- ZnBa2Si2O7 (No. 15), (130) surface plane: r²SCAN surface formation energy 0.88 J m-2
- Nb3N (No. 62), dilute Be solute: r²SCAN enthalpy of solution of Be substituting for N 1.99 eV, heat of solution of beryllium on the nitrogen sublattice at the solubility limit 2.57 eV, relaxation volume of Be on the N site 4.7 Å^3
- Pd4CaAs2 (No. 136): r²SCAN B0 128 GPa
- ZnMg4O5 (No. 87): QSGW with the vertex Eg (QSGW with vertex corrections) 7.28 eV, vertex-corrected QSGW direct band gap 7.89 eV
- Ni5O8 (No. 166), (01-15) surface plane: r²SCAN (remark: may be polar) surface formation energy 1.17 J m-2
- MgSiO3 (Pbcn): r²SCAN magnetic moment per atom 0.00 μB/atom
- Cr7Mo (No. 166): r²SCAN calculated density 7.16 g/cm^3, decomposition energy ΔEd (compound minus competing phases) 57 meV/atom, atomization energy per atom 3.70 eV per atom, DOS at the Fermi level 0.15 per eV per atom
- TcAl6Lu17O36 (No. 1): r²SCAN (remark: the magnetic order is undecided) magnetic moment per atom 0.03 μB/atom
- double perovskite MoZnSr2O6 (No. 87): r²SCAN calculated density 5.79 g/cm^3, decomposition energy ΔEd (compound minus competing phases) 3 meV/atom, atomization energy per atom 5.37 eV per atom
- IrTaSi (No. 62): r²SCAN (remark: +0.56 eV on another face) r2SCAN adsorption energy of H relative to that of OH 0.85 eV
- Hg4SeS3 (No. 152): r²SCAN magnetic moment per atom 0.00 μB/atom
- In2Li7 (No. 164), (01-11) surface plane: r²SCAN surface formation energy 0.63 J m-2
- phosphorus trioxide (No. 11): HSE06+D3 volume per atom 14.9 Å^3/atom; vs measured: volume 16.60 Å³/atom (diffraction)
- CaB2C6 (No. 191): HSE enthalpy of formation -0.17 eV per atom
- GaZn2CuTe4 (No. 121): DD-r2SCANH with spin-orbit coupling smallest vertical gap relative to the band gap Eg, both from DD-r2SCANH 0.00 eV
- MgCs3F5 (No. 123): r²SCAN volume per atom 20.4 Å^3/atom
- Sn11AgO24 (No. 10): r²SCAN calculated density 6.85 g/cm^3, decomposition energy ΔEd (compound minus competing phases) 51 meV/atom, atomization energy per atom 4.64 eV per atom
- Pt32B (No. 221), without spin polarization: r²SCAN calculated density 20.83 g/cm^3, atomization energy per atom 5.71 eV per atom, DOS at the Fermi level 1.668 per eV per atom
- GaY6Se4S (No. 12): r2SCAN+rVV10 enthalpy of formation -1.92 eV per atom
- Y4Ge3 (No. 220): r²SCAN B0 71 GPa
- Ag3YTe3 (No. 148), start: r²SCAN: G₀W₀@r2SCAN lowest direct Eg^QP (G0W0 from r2SCAN) 1.93 eV, difference between the direct and fundamental band gaps (G0W0 from r2SCAN) 0.00 eV
- aragonite-type lanthanum borate: HSE calculated bandgap 6.67 eV
- Cd2CaO3 (No. 164): r²SCAN elongation of the Wulff polyhedron 1, degree of flatness of the equilibrium particle shape 1.02, fractional area of the dominant set of symmetry-equivalent faces on the Wulff polyhedron 100 %, mean specific surface energy of the Wulff polyhedron 0.75 J m-2, 5 nm particle formation energy -1.832 eV per atom, equilibrium crystal shape (ECS) sphericity Ψ 0.81
- Mg2Ge3O8 (C2/m): derived from HSE06, and from the study of self-trapping (r2SCAN+rVV10, with the carrier's self-interaction removed), with any spin-orbit correction calculated bandgap with any SOC correction, minus the depth of the hole polaron level 3.17 eV